Calculated properties

AK13 gives zirconium(IV) molybdate in P$\bar{3}$m1 (+1% uniaxial strain along [1-100]) a calculated smallest valence-to-conduction band gap at the same k-point of 3.759 eV. r²SCAN gives Au3Cu3P2S8 in P1 (on the lattice of Ag3Cu3P2S8) a calculated smallest valence-to-conduction band gap at the same k-point of 1.481 eV. HSE predicts that ilmenite nickel titanium oxide in R$\bar{3}$ has a calculated smallest valence-to-conduction band gap at the same k-point of 4.088 eV and a maximum spin magnetic moment on a single atom of 1.700 μB. Measurements on it find an ordered moment of 2.2 μB (trigonal, for Ni, 4.2 K). GGA-PBEsol predicts that Ge$_6$SSe$_3$Te$_2$ in P3m1 (+2% biaxial strain in the (0001) plane) has a calculated smallest valence-to-conduction band gap at the same k-point of 0.292 eV. r²SCAN predicts that Ta$_2$MoO$_8$ in Cmm2 (+2.4% biaxial strain in the (100) plane) has a calculated smallest valence-to-conduction band gap at the same k-point of 1.823 eV. sX-LDA predicts that C2H6Cd in P21/c has a calculated smallest valence-to-conduction band gap at the same k-point of 4.321 eV. HSEsol predicts that SiGe$_3$ in P3m1 has a calculated smallest valence-to-conduction band gap at the same k-point of 0.777 eV. GW (G₀W₀@r2SCAN) predicts that orthorhombic barium silicide in Pnma (+1.2% biaxial strain in the (100) plane) has a calculated smallest valence-to-conduction band gap at the same k-point of 1.540 eV. Measurements on BaSi2 (Pnma) find a smallest direct gap of 1.39 eV (film, 500 nm, 295 K, direct absorption edge from photocurrent spectrum). GGA-PBEsol gives KHgTe in C2/m a calculated smallest valence-to-conduction band gap at the same k-point of 0.529 eV. HLE17 predicts that In$_4$S$_2$Se$_3$Te in Pm (at 4.5 GPa) has a calculated smallest valence-to-conduction band gap at the same k-point of 0.519 eV. HSE gives alpha-gallia a calculated smallest valence-to-conduction band gap at the same k-point of 4.769 eV and a directional harmonic mean hole mass ⟨1/m$_h$*⟩⁻¹ of 1.284 m_e. Experimentally, it has a smallest direct gap of 5.32 eV (corundum). DD-PBE0 gives CsBrF6 in R-3m (+3% uniaxial strain along [0001], other dimensions held) a calculated smallest valence-to-conduction band gap at the same k-point of 7.799 eV. HSE06+D3 gives HfTi$_2$SnS$_8$ in P3m1 (at 2 GPa) a calculated smallest valence-to-conduction band gap at the same k-point of 1.302 eV and a directional harmonic mean hole mass ⟨1/m$_h$*⟩⁻¹ of 0.855 m_e. HSE gives Be$_3$Zn$_3$S$_4$Te$_2$ in P3m1 a calculated smallest valence-to-conduction band gap at the same k-point of 2.357 eV. PBE0 predicts that cubic boron nitride (+2% biaxial strain in the (111) plane) has a calculated smallest valence-to-conduction band gap at the same k-point of 10.85 eV. Measurements on BN (hexagonal (layered), P63/mmc) find a smallest direct gap of 6.42 eV (film, 300 K, photocurrent excitation spectroscopy). HSE gives Zr4Pt4SnGeSi2 in Pm a calculated smallest valence-to-conduction band gap at the same k-point of 1.544 eV and a directional harmonic mean hole mass ⟨1/m$_h$*⟩⁻¹ of 0.411 m_e. DFT-LDA predicts that BiSb$_3$S$_2$Se$_2$Te$_2$ in Pm (remark: doubtful: the gap is so narrow that the bands may be crossed or inverted) has a calculated smallest valence-to-conduction band gap at the same k-point of 0.280 eV. B1WC gives H$_3$CdSBr$_3$ in P1 a calculated smallest valence-to-conduction band gap at the same k-point of 3.478 eV. HSE predicts that MgLa$_2$O$_4$ in Cmce (on the lattice of MgIn2O4) has a calculated smallest valence-to-conduction band gap at the same k-point of 4.465 eV and a directional harmonic mean hole mass ⟨1/m$_h$*⟩⁻¹ of 1.353 m_e. HSE predicts that RbPbGeO3F in P-6m2 (on the lattice of CsPbGeO3F) has a calculated smallest valence-to-conduction band gap at the same k-point of 4.439 eV. DFT-LDA gives barium nickel trioxide in P6$_3$mc a calculated smallest valence-to-conduction band gap at the same k-point of 1.107 eV. HSE06+D3(BJ) predicts that C$_{10}$H$_8$N$_2$Se$_2$ in P2$_1$/c (on the lattice of C10H8N2S2) has a calculated smallest valence-to-conduction band gap at the same k-point of 3.497 eV. HSE gives Sr$_2$GaSe$_4$ in P2$_1$/c a calculated smallest valence-to-conduction band gap at the same k-point of 1.711 eV. HSE predicts that KHg2F5 in Immm has a calculated smallest valence-to-conduction band gap at the same k-point of 3.781 eV. GW (G₀W₀@HSE06) gives Mg$_2$CdSn$_2$S$_5$ in R3m a calculated smallest valence-to-conduction band gap at the same k-point of 1.351 eV. HSE12s gives HfZr$_2$S$_6$ in C2/m a calculated smallest valence-to-conduction band gap at the same k-point of 1.776 eV. HSE06+D3(BJ) gives C8H6Se2 in P21/c a calculated smallest valence-to-conduction band gap at the same k-point of 3.287 eV, a VRH shear modulus G of 3.42 GPa, a VRH-averaged elastic modulus E of 9.26 GPa and a Poisson's ratio from the Hill-averaged bulk and shear moduli of 0.355. DSH predicts that Na$_2$LiWO$_3$Cl$_3$ in R3 has a calculated smallest valence-to-conduction band gap at the same k-point of 6.290 eV. DFT-LDA gives Hf$_3$ZrO$_8$ in I$\bar{4}$2m (+2% biaxial strain in the (001) plane, other dimensions held) a calculated smallest valence-to-conduction band gap at the same k-point of 4.086 eV. DD-RSH-CAM predicts that C$_3$H$_4$I$_2$O$_2$ in P2$_1$/c (at 0.5 GPa) has a calculated smallest valence-to-conduction band gap at the same k-point of 5.468 eV. r2SCAN+D3(BJ) predicts that C6Br6 in P21/c (-0.75% biaxial strain in the (100) plane) has a calculated smallest valence-to-conduction band gap at the same k-point of 2.691 eV. GW (G₀W₀@r2SCAN) predicts that barium hexafluorostannate in Fm$\bar{3}$m (+1.6% biaxial strain in the (111) plane) has a calculated smallest valence-to-conduction band gap at the same k-point of 10.41 eV.